Calculated properties

| crystal | space group | system | method | remark | result | measured |
|---|---|---|---|---|---|---|
| Sb2Te3 | Pnma | -1.2% uniaxial strain along [001] | PBE+D3(BJ) | - | unit-cell parameter a 12.57 Å; b 4.232 Å; unit-cell edge length c 11.87 Å; crystal density 6.586 g/cm^3; mean NN distance 2.913 Å; shortest Te–neighbor distance in the first coordination shell 2.858 Å | unstrained Sb2Te3 (R-3m): density = 6.488 g/cm³ |
| MnFePd₆ | P4/mmm | on the lattice of MnFeNi6 | DFT-PBE | - | net magnetization 1.03 μB/atom | - |
| Sc₂AlN₃ | P3̄m1 | P-3m1 order with 33% unlike pairs | MACE-MPA-0 (machine-learned potential) | - | average volume per atom 10.5 Å³/atom | - |
| β-germanium nitride | - | -1% uniaxial strain along [0001] | HSE06@PBE | - | calculated minimum direct energy gap 3.323 eV | - |
| Ga2Se3 | P6122 | at 6 GPa | RPBE | - | calculated minimum direct energy gap 1.323 eV | Ga2Se3 (α, sphalerite, F-43m) at ambient pressure: smallest direct gap = 2.1 eV |
| ordered Hf₀.₆Zr₀.₄N | R3̄m | +2% uniaxial strain along [1-100] | DFT (LDA) | - | DOS near EF (about ±0.2 eV) 0.322 states/eV per atom | - |
| Ba₂TiSnO₆ | P4/mmm | - | HSEsol | doubtful: the step to a band edge, which was taken from another method's bands, may not hold here | calculated band-gap energy 4.04 eV | - |
| LaY₂LuO₆ | P3m1 | - | LAK | doubtful | effective mass of electrons 1.75 m₀ | - |
| LaYAl₂O₆ | P4/mmm | +0.75% shear strain between [110] and [001] | DFT-PBEsol | - | effective mass of electrons 0.50 m₀ | - |
| MnPtSb | P4₂/mmc | - | DFT-PBEsol | - | DOS near EF (about ±0.2 eV) 0.460 states/eV per atom; near-EF spin polarization -11.31 %; largest local spin magnetic moment μ_spin 3.984 μB | MnPtSb (half-Heusler, F-43m): ordered moment = 4.02 μB (for Mn, spin moment only, XMCD sum rules) |
| ordered WSe₀.₅Te₁.₅ | - | 2D sheet, +0.75% uniaxial strain in its plane, at right angles to a shortest lattice vector | DFT-PBE | - | calculated minimum direct energy gap 1.130 eV | - |
| VPtS4 | P-3m1 | - | rev-vdW-DF2 | - | crystal density 5.732 g/cm^3; mean NN distance 2.389 Å; unit-cell parameter a 3.441 Å; unit-cell edge length c 10.57 Å; average distance from the V site to its 6 nearest neighbors 2.402 Å | - |
| CdSn₂SSe₂ | P3m1 | on the lattice of PbSn2SSe2 | DFT-HSE06 | - | calculated minimum direct energy gap 0.638 eV | - |
| PbMg5S3Se3 | Cm | at 8 GPa | GW (G₀W₀@PBE) | - | calculated minimum direct energy gap 2.920 eV | - |
| CsCl-type IrAl | - | - | DFT-PBE | doubtful | DOS near EF (about ±0.2 eV) 0.288 states/eV per atom | - |
| B₂NP | P4̄m2 | - | DFT-r2SCAN | - | mh* (harmonic average over directions) 0.277 m₀ | - |
| H₄CoO₂Cl₂ | C2/m | - | DFT-r2SCAN | - | average volume per atom 12.0 Å³/atom | volume = 12.02 Å³/atom (5 K, diffraction) |
| B2 AlRu | - | - | DFT-PBEsol | - | DOS near EF (about ±0.2 eV) 0.789 states/eV per atom; VRH shear modulus G 116.1 GPa; aggregate Young's modulus Y (VRH) 296.4 GPa; second-order elastic constant C11 342.8 GPa; second-order elastic constant C12 159.4 GPa; second-order elastic constant C44 136.0 GPa | shear modulus = 106 GPa (polycrystal, experimental column of Table 8), Young's modulus = 267 GPa |
| In2AlN3 | P-3m1 | at 8 GPa | DFT-PBE | - | unit-cell parameter a 3.136 Å; unit-cell edge length c 7.777 Å; crystal density 7.485 g/cm^3; mean NN distance 2.193 Å; shortest Al–neighbor distance in the first coordination shell 2.111 Å; d_max from Al to its first coordination shell 2.111 Å | - |
| WC-type tungsten mononitride | - | - | optB88-vdW | - | average volume per atom 10.4 Å³/atom | volume = 10.23 Å³/atom (diffraction) |
| 3R-tungsten disulfide | - | - | GW (G₀W₀@PBE) | - | calculated minimum direct energy gap 2.411 eV | smallest direct gap = 2.06 eV (3R, 77 K, A exciton transition energy, exciton binding not added) |
| ordered Hf₀.₅Ti₀.₅N | P4/mmm | - | MACE-MPA-0 (machine-learned potential) | without LO-TO splitting | top zone-centre optical mode 507 cm⁻¹ | - |
| half-Heusler HfNiSi | - | - | DFT-PBEsol | - | lowest zone-center optical phonon frequency (negative if imaginary) 247.4 cm⁻¹ | - |
| FeNiSbI | P3m1 | - | DFT-PBEsol | - | calculated band-gap energy 0.00 eV | - |